Simulation summary

Formula, Space group, Functional, Volume [Å³/atom], experiment
CrC6O6, Pnma, vdW-DF2, 15.5, "volume = 14.88 Å³/atom (11 K, diffraction)"
CsBi₃Se₅, Pnma, revTPSS, 33.2, "volume = 32.86 Å³/atom (293 K, diffraction)"